DFT results

AgZn3InS5 (P1), neutral S vacancy, S-rich
functional: r2SCAN
defect formation energy: 2.51 eV

barium tetratitanate (Pmmn)
functional: r2SCAN
calculated least direct gap: 3.47 eV

Al8Ge (I4/mmm), interstitial N
functional: r2SCAN
remark: sensitive to the k-mesh
binding energy of one added N atom: 1.11 eV

NaCaAl(PO4)(OH)F2 (P21/m)
functional: r²SCAN+U, at the ground state's structure
estimated depth of Ce³⁺'s 5d level below the conduction band: 1.70 eV

Cr3MnAl2 (P4mm)
functional: r2SCAN
mean energy of a set of vacancies: 1.03 eV

ordered AgGaSe0.5S1.5 (C2), Ag-on-Ga antisite (AgGa)
functional: the study of a defect (r²SCAN, along one configuration coordinate)
width of the defect's emission band at half its height, at 300 K: 0.19 eV

Y3In5S12 (P2_1/m)
functional: r2SCAN
electronic permittivity by r2SCAN: 7.01

Ga7MoSi8O28 (P1)
functional: r2SCAN
remark: the magnetic order is undecided
largest atomic moment: 1.53 μB
magnetisation: 0.07 T
lead of parallel spins over the best other order: 0.0 meV per magnetic atom

ZrVGe(001) slab (I4/mmm)
functional: RPBE
adsorption energy of H by RPBE: -0.35 eV

SrZnAs2O7 (P21/c)
functional: evGW0 from r²SCAN
least direct gap by evGW0: 6.72 eV

Ba5Mg4Au4 (I4/m)
functional: r2SCAN
energy of the cheapest swap of two unlike atoms: 0.36 eV

lanthanum monogermanide(021) slab (Cmcm)
functional: r2SCAN
adsorption energy of H by r2SCAN: -0.473 eV
adsorption energy of CO by r2SCAN: -1.54 eV
adsorption energy of H less that of CO by r2SCAN: 1.07 eV

Mg2Cr3O8 (P6_3mc)
functional: HSE06
remark: the magnetic order is undecided
net moment: 0.46 μB/atom

Zr2CN (R-3m)
functional: r2SCAN
volume: 12.6 Å³/atom

dolomite-type barium titanium borate (R-3)
functional: HSE06
calculated band gap: 4.24 eV

Sb4Te2Se (R-3m)
functional: r2SCAN
shear modulus: 15 GPa
Young's modulus: 37 GPa

Cu8AgAl27As18Se18 (P-4m2), (100) surface
functional: r2SCAN
remark: may be polar
surface energy: 0.72 J/m2

KZnPO4 (Pna21)
functional: r²SCAN+rVV10
density: 3.34 g/cm³
energy above competing phases: 10 meV/atom
cohesive energy: 4.84 eV/atom

NaGaSiO4 (P6_3)
functional: r2SCAN
density: 3.39 g/cm³
energy above competing phases: -12 meV/atom
cohesive energy: 5.37 eV/atom

Hf2Sb3Te (Pnnm)
functional: r2SCAN
shear modulus: 43 GPa
Young's modulus: 111 GPa

BaAuGa(210) slab (P2_13)
functional: r²SCAN+rVV10
surface energy: 0.94 J/m2

AuCu3-type YIn3 (Pm-3m), (111) surface
functional: RPBE
adsorption energy of N by RPBE: 0.50 eV

Hf(CN2)2 (Pbcn), Rh on Hf's site
functional: r²SCAN, against HSE06's band edges
defect's donor level, below the conduction-band bottom: 3.37 eV
defect's acceptor level, above the valence-band top: 1.07 eV
defect's deepest level, from the nearer band edge: 1.07 eV
peak of the defect's emission: 2.34 eV
defect's classical barrier to capture: 3.11 eV

Hf4NiGe4 (C2/m)
functional: PBEsol
volume: 16.9 Å³/atom

KCdAs (P4/nmm)
functional: DD-RSH-CAM with spin-orbit coupling
calculated band gap: 0.98 eV

TlLaZrO4 (P4/nmm)
functional: r²SCAN+rVV10
volume: 16.0 Å³/atom

MgTaRh2 (P4/mmm)
functional: r2SCAN
volume: 15.6 Å³/atom

NaSr2Ga7(010) slab (C222)
functional: RPBE
remark: relaxed again to a volume 9% larger than its try's
adsorption energy of H by RPBE: 0.02 eV

Re3Ni (Pm-3m)
functional: r2SCAN
volume: 13.6 Å³/atom

CdSiP2 (I-42d), against: GaP
functional: G₀W₀@r²SCAN
calculated band gap by G0W0: 2.10 eV
experiment: band gap = 2.34 eV (chalcopyrite, single crystal, 300 K, optical absorption edge)

CaRh3P2 (C2/m), (100) surface
functional: r2SCAN
surface energy: 1.40 J/m2

Zr35Ti36FeAl36 (R-3m)
functional: r2SCAN
remark: the magnetic order is undecided
net moment: 0.02 μB/atom